According to EAM (force field), Al3 Fe1 (Pm3̄m) has a volume of 15.5 Å³ per atom.

At the PW91 level, Cl1 K1 (at 8 GPa) shows a volume of 24.8 Å³ per atom. Measurements on Cl1 K1 (Fm-3m) at ambient pressure find a volume of 31.08 Å³/atom (298 K, diffraction).

At the DFT-LDA level, L12 Fe₃Ga (Pm3̄m) (no spin) shows a density of states within about 0.4 eV of the Fermi level of 2.154 states/eV per atom and an energy relative to the ferromagnetic start of 271.9 meV per Fe atom.

According to DFT-LDA, alpha-GaPO4 (P3121) (+2.4% biaxial strain in the (0001) plane, other dimensions held) (remark: doubtful) has a hole mass (harmonic mean over directions) of 5.186 m_e.

According to GGA-PBEsol, Al1 In5 P6 (P4̄m2) (at 3 GPa) (remark: doubtful) has a mean electronic relative permittivity of 10.47 and a long-wavelength refractive index (mean over directions) of 3.236.

At the DFT-LDA level, Ni3 Pt1 Si4 (R3) (+0.8% uniaxial strain along [0001]) shows a volume of 11.8 Å³ per atom.

At the GGA-PBE level, ordered CdS₀.₅Se₀.₅ (P3m1) (remark: without LO-TO splitting) shows a highest zone-center phonon of 276 cm⁻¹.

According to GW (G0W0 from PBE), ordered Ga₀.₅Al₀.₅Sb₀.₂₅As₀.₇₅ (Fmm2) has a calculated smallest direct gap of 1.358 eV.

At the HSE level, Pb2ZrTiO6 (Amm2) shows a calculated smallest direct gap of 3.658 eV.

According to PET-OMat-S (machine-learned potential), ordered In₀.₅Ga₀.₅P₀.₇₅As₀.₂₅ (Cm) (remark: without LO-TO splitting) has a highest zone-center phonon of 336 cm⁻¹.

At the DFT-LDA level, Cd1 O2 Sn1 (P2₁/m) shows a formation energy of -1.20 eV per atom.

According to rev-vdW-DF2, Mg2CdGeO4 (P4mm) has an electron effective mass of 0.52 electron masses.

According to MACE-MPA-0 (machine-learned potential), Nb1 O6 Sn1 Sr2 (P4/mmm) has an elastic constant C44 of 54.71 GPa.

At the MACE-MPA-0 (machine-learned potential) level, ordered PbHg₀.₅Zn₀.₅S₂ (Cm) (remark: without LO-TO splitting) shows a highest zone-center phonon of 287 cm⁻¹.

At the GGA-PBE level, Cd1 I1 Mn1 P1 (P3m1) (on the lattice of MnNiPI) shows a mean distance to the nearest neighbour of 2.497 Å and a mean distance from the Cd site to its 4 nearest neighbours of 2.653 Å.

At the LDA (VWN) level, ordered W₀.₂₅Mo₀.₇₅S₁.₇₅Se₀.₂₅ (P3m1) (+2% biaxial strain in the (0001) plane) shows a calculated smallest direct gap of 0.986 eV.

At the LAK level, Ba1 O8 P2 W1 (C2/m) (remark: doubtful: it includes the strain energy of another functional's geometry) shows a formation energy of -2.55 eV per atom.

According to PET-OMat-S (machine-learned potential), C1 Hf2 N2 Ti1 (P3̄m1) has a lowest optical phonon at the zone centre (negative if imaginary) of 112.7 cm⁻¹.

According to PET-MAD-S 1.6 (machine-learned potential), B1 F4 Rb1 (P4/mbm) has a volume of 11.8 Å³ per atom. Experimentally, B1 F4 Rb1 (Pnma) has a volume of 15.61 Å³/atom (diffraction).

At the r²SCAN+rVV10 level, Al4 O3 (P2₁/m) shows a density of states within about 0.4 eV of the Fermi level of 0.102 states/eV per atom.

According to HSE06+D3(BJ)-ATM, ordered SnS₁.₂₅Se₀.₇₅ (Pm) has a calculated band gap of 1.44 eV. In experiments on SnS1.25Se0.75 (alloy, P-3m1), the optical gap is 1.71 eV (300 K, piezoreflectance).

According to PET-OMAD-S (machine-learned potential), Mg1 N2 Sn1 (R3m) has a bulk modulus of 120 GPa.

According to HSE06@PBE, Ge1 N2 O1 Si1 (Cc) (+3% biaxial strain in the (010) plane, other dimensions held) has a calculated smallest direct gap of 4.771 eV.

At the LDA+SOC level, Hf2 Ni1 Ru1 (P4/mmm) shows a density of states within about 0.2 eV of the Fermi level of 0.714 states/eV per atom.

According to GGA-PBEsol, a two-dimensional (2D) nanosheet of Mo1 S4 V1 (+1% uniaxial strain in its plane, at right angles to a shortest lattice vector) has a density of states within about 0.2 eV of the Fermi level of 0.525 states/eV per atom, an energy relative to the unstrained cell of 0.885 meV/atom and a uniaxial stress, positive in tension of 1.104 N/m.

According to GGA-PBEsol, ordered GeZr₀.₅Ti₀.₅O₃ (P4mm) has a lowest optical phonon at the zone centre (negative if imaginary) of -187.6 cm⁻¹, a mean electronic relative permittivity of 6.179, a long-wavelength refractive index (mean over directions) of 2.486 and a birefringence (extraordinary less ordinary index) of -0.079.

According to Tersoff (force field), C1 Si4 (Cm) (-0.5% biaxial strain in the (0001) plane) has a volume of 15.6 Å³ per atom.

At the GFN1-xTB (tight binding) level, B20 CoSi (P2₁3) (-3% biaxial strain in the (001) plane) shows a lowest optical phonon at the zone centre (negative if imaginary) of 161.9 cm⁻¹.

At the GGA-PBEsol level, Mn3 Ta1 Zn4 (Cmmm) (+1.5% biaxial strain in the (100) plane, other dimensions held) shows a magnetic moment of 1.00 μB per atom.

At the PET-OMat-S (machine-learned potential) level, Mn1 Ni2 Pt1 (Pmmm) (+1% uniaxial strain along [001]) shows an energy relative to the unstrained cell of 0.758 meV/atom and a uniaxial stress, positive in tension of 1.881 GPa.

According to HSE06@PBE, HfWO5 (Pm) (+1.2% shear strain between [010] and [001]) has a calculated smallest direct gap of 3.478 eV.

At the GGA-PBEsol level, Ir1 Mg3 (P6₃/mmc) (+4.5% biaxial strain in the (0001) plane) shows a volume of 19.7 Å³ per atom. Measurements on unstrained Ir1 Mg3 (P63/mmc) find a volume of 18.43 Å³/atom (diffraction).